Computed values

When tetragonal cesium lead cadmium bromide Cs₂PbCdBr₆ (P4/mmm) is calculated with r2SCAN, the lattice constant a is 5.791 Å, the lattice constant c is 11.35 Å, the density is 4.646 g/cm³, the mean distance to the nearest neighbour is 3.036 Å and the mean distance from Br to its 2 nearest neighbours is 2.876 Å.

When tetragonal Ba-Al compound BaAl₄ (I4/mmm) is calculated with PBEsol, the density of states within about 0.2 eV of the Fermi level is 0.272 states/eV per atom.

When cubic Zr-V compound ZrV₃ (Fm3̄m) is calculated with MACE-MPA-0 (machine-learned potential), the energy of formation is 0.21 eV/atom.

When the (112̄0) face of trigonal GaBP₂ (P3m1) (5.2 Å thick film) is calculated with SCAN (remark: doubtful: it includes the strain energy of another functional's geometry), the surface energy is 0.73 J/m2.

When Si3Ge3N8 (Pm) is calculated with HSE06, the calculated band gap is 4.89 eV.

When alpha-AgGaO2 (R-3m) is calculated with SevenNet-0 (machine-learned potential), the volume is 12.6 Å³/atom. Measurements on AgGaO2 (Pna21) find a volume of 13.59 Å³/atom (293 K, diffraction).

When triclinic Sb₂Se₂₅ (P1) (near pair) is calculated with PBEsol, the shortest distance between the two Sb atoms is 2.996 Å.

When the (112̄0) face of wurtzite CuCl (P6₃mc) (9.3 Å thick film) is calculated with RPBE, the surface energy is -0.03 J/m2.

We ran r2SCAN on the (010) face of orthorhombic scandium indium nitride Sc₂InN₃ (Immm) (9.2 Å thick film) and found that its ionization energy is 4.16 eV.

When a two-dimensional crystal of monoclinic VSn₂S₂Se₄ (C2/m) (1 ML) is calculated with PBEsol, the calculated band gap is 0.00 eV.

We ran LDA on the (010) face of orthorhombic InS (16.0 Å thick film) and found that its work function is 4.47 eV.

When a neutral vacancy on the O sublattice (site 2 of 8) in triclinic SiO₂ (P1) (periodic cell with 24 atoms) is calculated with rev-vdW-DF2, the calculated widest gap near the Fermi level is 4.859 eV and the calculated gap between filled and empty levels is 4.859 eV. When undoped SiO2 (quartz, P3121) is measured, the band gap is 9.0 eV (approximate).